With r2SCAN, we obtain for tetragonal Ge1 Pt1 Sn2 Sr1 (I4mm) a density of states within about 0.4 eV of the Fermi level of 0.277 states/eV per atom.
With PBEsol, we obtain for B1 cadmium(II) sulfide a volume of 19.7 Å³ per atom. Experiment gives CdS (F-43m) a volume of 24.81 Å³/atom (diffraction).
Calculations on rhombohedral As1 Ca1 H1 (R3m) with BLYP yield a volume of 20.3 Å³ per atom.
Calculations on hexagonal Pd1 Ru1 (P-6m2) (m/n superlattice, m = 3, n = 3) with HSE06 yield a theoretical band gap of 0.00 eV.
With PET-MAD-S 1.6 (machine-learned potential), we obtain for tetragonal Ge2 Nb2 Ta1 (P4/mbm) an elastic constant C44 of 98.43 GPa, a highest zone-centre vibration of the computed cell of 268.3 cm⁻¹, a Poisson's ratio (Hill average) of 0.286, a longitudinal speed of sound in a polycrystal of 5.179 km/s, a transverse speed of sound in a polycrystal of 2.837 km/s and an elastic Debye temperature of 369.4 K.
With MACE-MPA-0 (machine-learned potential), we obtain for orthorhombic Co1 Pt1 Ru1 Ta1 (Pmmm) a bulk modulus of 280 GPa.
With MS-B86bl, we obtain for a nanosheet of boron monoselenide (remark: doubtful: it includes the strain energy of another functional's geometry) a formation energy of -0.18 eV per atom.
Calculations on tetragonal Ga4 Nd1 Sb2 Y1 (P4/mmm) (m/n superlattice, m = 1, n = 1) with PBEsol (remark: doubtful: the cells may be in different spin or electronic states, so their differences needn't come from the stated change) yield a formation energy of -0.57 eV per atom.
With MACE-MPA-0 (machine-learned potential), we obtain for orthorhombic ordered CoNiSn0.5Si0.5 (Pmc21) (m/n superlattice, m = 1, n = 1) a formation energy of -0.21 eV per atom.
With HSE06, we obtain for orthorhombic Ag1 Al4 Co1 Ni1 Pt1 (Pmm2) (m/n superlattice, m = 2, n = 2) a theoretical band gap of 0.00 eV.
With PET-OMat-S (machine-learned potential), we obtain for WCo4Pt (F-43m) a shear modulus (Hill average) of 92.51 GPa, a Young's modulus (Hill average) of 236.2 GPa, an elastic constant C11 of 298.2 GPa, an elastic constant C12 of 115.6 GPa, an elastic constant C44 of 93.31 GPa and a highest zone-centre vibration of the computed cell of 384.1 cm⁻¹.
With PBEsol, we obtain for cubic calcium metagermanate perovskite (Pm-3m) (remark: doubtful) a hole mass (harmonic mean over directions) of 0.904 m_e.
With r2SCAN, we obtain for rhombohedral Cr1 Cu2 Sb1 Te4 (R-3m) (m/n superlattice, m = 1, n = 1) (remark: doubtful: the gap is so narrow that the bands may be inverted) a hole mass (harmonic mean over directions) of 0.525 m_e.
Calculations on monoclinic Bi1 Ni1 Sb1 Sn1 (Pm) (m/n superlattice, m = 1, n = 1) with TASK yield a density of states within about 0.4 eV of the Fermi level of 0.536 states/eV per atom.
Calculations on orthorhombic Ag6 In1 Sn1 (Cmme) (m/n superlattice, m = 2, n = 2) with r2SCAN yield a formation energy of -0.01 eV per atom.
With LAK, we obtain for Ti2Pt (I4/mmm) (remark: doubtful: it includes the strain energy of another functional's geometry) a formation energy of -0.76 eV per atom.
With WC, we obtain for Heusler TaCo2Al a net magnetic moment of 0.48 μB per atom. In experiments on it, the saturation moment per atom is 0.375 μB.
With HSE06, we obtain for orthorhombic As2 Ga3 In3 P4 (C222) (m/n superlattice, m = 1, n = 1) a volume of 23.7 Å³ per atom.
Calculations on tetragonal Au1 Cd1 Co1 Ta1 (I-4m2) with PBEsol+DMFT yield a largest lasting moment of a d shell in the paramagnet of 0.871 μB, a largest instantaneous moment of a d shell of 1.551 μB and a mass enhancement of the quasiparticles of 2.542.
Calculations on tetragonal Au1 In1 Pt2 (I4/mmm) with r2SCAN yield a formation energy of -0.34 eV per atom.
With SevenNet-l3i5 (machine-learned potential), we obtain for tetragonal Cu1 In1 Pt2 (I4/mmm) an elastic constant C44 of 52.61 GPa, a Poisson's ratio (Hill average) of 0.382, a longitudinal speed of sound in a polycrystal of 3.898 km/s, a transverse speed of sound in a polycrystal of 1.702 km/s and an elastic Debye temperature of 227.5 K.
With PBEsol, we obtain for orthorhombic Cr1 Fe1 Ir6 (Pmma) (m/n superlattice, m = 2, n = 2) (remark: not the ground state; doubtful) a magnetocrystalline anisotropy (positive for an easy axis) of 0.223 meV/atom and a magnetocrystalline anisotropy per volume (positive for an easy axis) of 2.652 MJ/m³.
With PET-OMat-S (machine-learned potential), we obtain for orthorhombic Co3 Fe3 Pt2 (Pmm2) (m/n superlattice, m = 1, n = 1) a shear modulus (Hill average) of 109.2 GPa, a Young's modulus (Hill average) of 275.9 GPa, a highest zone-centre vibration of the computed cell of 272.2 cm⁻¹, a Poisson's ratio (Hill average) of 0.263, a longitudinal speed of sound in a polycrystal of 5.076 km/s and a transverse speed of sound in a polycrystal of 2.878 km/s.
With PBEsol, we obtain for monoclinic Fe7 Hf1 Zr1 (C2/m) (m/n superlattice, m = 2, n = 2) a density of states within about 0.4 eV of the Fermi level of 1.053 states/eV per atom, a spin polarisation near the Fermi level of -20.37 % and a largest spin moment on one atom of 2.127 μB.
With PET-OMAD-S (machine-learned potential), we obtain for tetragonal Au1 Cu1 Rh2 Ta2 (P4mm) (m/n superlattice, m = 2, n = 2) a formation energy of -0.35 eV per atom.
Calculations on trigonal ordered Mg0.5Zn0.5O (P3m1) (m/n superlattice, m = 1, n = 1) with r2SCAN yield a volume of 11.8 Å³ per atom.
With MS-B86bl, we obtain for trigonal As2 Cu1 Mg1 Y1 (P3m1) (remark: doubtful: the gap is so narrow that the bands may be inverted) a mean electron effective mass of 0.42 electron masses.
With r2SCAN+SOC, we obtain for rhombohedral Ba1 Ca2 Cd1 In1 Zn2 (R3m) (m/n superlattice, m = 1, n = 1) (remark: doubtful: it includes the strain energy of another functional's geometry) a formation energy of -0.33 eV per atom.
Calculations on V2FeRu (P4/mmm) (1 + 1 superlattice) with PBEsol yield a formation energy of -0.18 eV per atom.
With PBEsol, we obtain for cubic Au1 Cr3 (Pm-3n) a theoretical band gap of 0.00 eV.
With PBEsol, we obtain for RaN2 (C2/c) a volume of 19.4 Å³ per atom.
Calculations on rhombohedral Ag1 Co3 Nb1 Ta1 (R3m) with r2SCAN yield a formation energy of 0.31 eV per atom.